First-principles data

When Mo (Im-3m) is measured, the volume is 15.58 Å³/atom (diffraction). Calculations on molybdenum [Im3̄m, cubic] with DFT (r2SCAN) yield a volume of 15.7 Å³/atom.